DFT results

PBEsol gives SrLu2HfO6 (R-3) (+1% (0001) biaxial strain) a volume per atom of 14.9 A^3/atom.
PET-OMAD-S (machine-learned potential) predicts that Y3ScO6 (R3) has a volume per atom of 13.5 A^3/atom.
BLYP gives LaHg2Cd (Fm-3m) a volume per atom of 28.0 A^3/atom.
r2SCAN predicts that MoMnCo6 (P-6m2) (remark: doubtful) has a volume per atom of 11.4 A^3/atom.
r2SCAN predicts that Mg4TiSnO8 (P-1) (-1.5% (001) biaxial strain) has a volume per atom of 11.9 A^3/atom.
PET-OMat-S (machine-learned potential) predicts that IrCuAl6 (P-6m2) has a volume per atom of 15.7 A^3/atom.
PET-MAD-S 1.6 (machine-learned potential) gives Sn2GeTe3 (Immm) a volume per atom of 30.6 A^3/atom.
EAM (force field) gives Co (Fm-3m) (-1% uniaxial strain along [001]) a volume per atom of 11.3 A^3/atom. Experimentally, unstrained Co (Fm-3m) has a volume of 11.13 Å³/atom (diffraction).
vdW-DF-C09 gives 1T-MoSe2 a volume per atom of 20.1 A^3/atom.
MS-B86bl gives ZnHg2SSe2 (P3m1) a volume per atom of 21.3 A^3/atom.
PBEsol gives WC-type RuB (+0.8% axial strain in the [11-20] direction) a volume per atom of 10.0 A^3/atom.
PBEsol gives NaSrHfNbO6 (F-43m) a volume per atom of 13.1 A^3/atom.
PBEsol gives Ga2Hf2O7 (C2/m) a volume per atom of 12.3 A^3/atom.
CHGNet 0.3.0+D3(BJ) (machine-learned potential) predicts that MgMoN2 (P63/mmc) (+0.5% uniaxial strain along [11-20]) has a volume per atom of 9.6 A^3/atom. Experimentally, unstrained MgMoN2 (P63/mmc) has a volume of 9.68 Å³/atom (298 K, diffraction).
GFN1-xTB (tight binding) gives Ti6O (P-31c) (-1% (0001) biaxial strain) a volume per atom of 15.6 A^3/atom. When unstrained Ti6O (P-31c) is measured, the volume is 15.49 Å³/atom (diffraction).
SG4 predicts that Mg2TiHg (P4/mmm) has a volume per atom of 18.9 A^3/atom.
PBEsol gives BaZrAs2 (P63/mmc) (-0.5% (10-10) biaxial strain) a volume per atom of 25.6 A^3/atom.
vdW-DF2 predicts that Hf5Tl2N3 (R-3m) has a volume per atom of 17.1 A^3/atom.
r2SCAN predicts that HfTi3Se8 (C2/m) (at 1 GPa) has a volume per atom of 22.3 A^3/atom.
PBEsol predicts that Sc2Rh4ZnIn (R-3m) has a volume per atom of 15.3 A^3/atom.
r²SCAN+rVV10 gives LiLa2FeO6 (R-3) (-2% (11-20) biaxial strain) (remark: not the ground state) a volume per atom of 10.8 A^3/atom.
PBEsol predicts that Nb2MnTe4 (C2/m) (spins parallel) has a volume per atom of 23.1 A^3/atom.
GAM predicts that L21 NbCo2Al (at p = 2 GPa) has a volume per atom of 13.1 A^3/atom.
r2SCAN gives YZn2Ga2 (I4/mmm) a volume per atom of 17.9 A^3/atom.